Calculated properties

Task: estimate the r²SCAN result for Ti2MnFe in Fm-3m (spin polarization neglected).
Answer: volume 12.8 Å³/atom

Task: estimate the r²SCAN result for TiAu2 in I4/mmm.
Answer: volume 16.9 Å³/atom
As measured, it has a volume of 16.74 Å³/atom (diffraction).

Task: estimate the r2SCAN+rVV10 result for MgNiF6 in R-3.
Answer: volume 10.7 Å³/atom

Q: What does r²SCAN give for Mn5Rh4Au4Si in Cmmm?
A: The volume is 14.9 Å³/atom.

Task: estimate the HSEsol result for Ba8Sr7Ca8EuMo8O48 in P1.
Answer: volume 13.8 Å³/atom

Task: estimate the HSE result for ordered Sn0.125Ge0.625Si0.25 in I-4.
Answer: volume 23.4 Å³/atom

Task: estimate the r²SCAN result for NaSr2Ru2Si2 in I4/mmm.
Answer: volume 26.0 Å³/atom

Q: What does r2SCAN+rVV10 give for OsSiS in Pmn21?
A: The volume is 15.2 Å³/atom.

Q: What does r²SCAN give for Hf16Zr8Ge7RuO64 in P-42m?
A: The volume is 10.9 Å³/atom.

Q: What does r²SCAN give for Ru4Ir6Sb11Te9 in P1?
A: The volume is 22.6 Å³/atom.

Task: estimate the r2SCAN+rVV10 result for MgSc2Nb4S3 in I4/mmm.
Answer: volume 18.1 Å³/atom

Q: What does r2SCAN+rVV10 give for Cs2AuH2 in R-3m?
A: The volume is 43.6 Å³/atom.

Q: What does r²SCAN give for Pb2GeO6 in Pbcn?
A: The volume is 12.3 Å³/atom.

Task: estimate the r2SCAN+rVV10 result for RaAc9Sb6Te3Se in P4/mmm.
Answer: volume 38.3 Å³/atom

Task: estimate the r2SCAN+rVV10 result for KSr7As3Te3 in R3.
Answer: volume 32.5 Å³/atom

Task: estimate the HSE result for Bi2O2(SO4) in C2/c.
Answer: volume 13.3 Å³/atom

Task: estimate the r2SCAN+rVV10 result for Cs2NaAsO3 in P213.
Answer: volume 24.2 Å³/atom

Q: What does GGA-PBEsol give for NiCd2 in I4/mcm?
A: The volume is 17.0 Å³/atom.

Task: estimate the r²SCAN result for KCo3Al6P2 in P4mm (spin polarization neglected).
Answer: volume 16.5 Å³/atom

Task: estimate the r²SCAN result for Mn9Fe11Ge12 in C2/m.
Answer: volume 13.8 Å³/atom

Task: estimate the r²SCAN result for Pd6Au3H in Pmmn.
Answer: volume 14.6 Å³/atom

Q: What does r²SCAN give for Zr3Fe4Ge2Si2 in Immm?
A: The volume is 15.2 Å³/atom.

Task: estimate the r²SCAN result for NaTa11B4Bi2 in Pmm2.
Answer: volume 16.5 Å³/atom

Task: estimate the r²SCAN result for Ti3SiB4 in P63/mmc.
Answer: volume 10.2 Å³/atom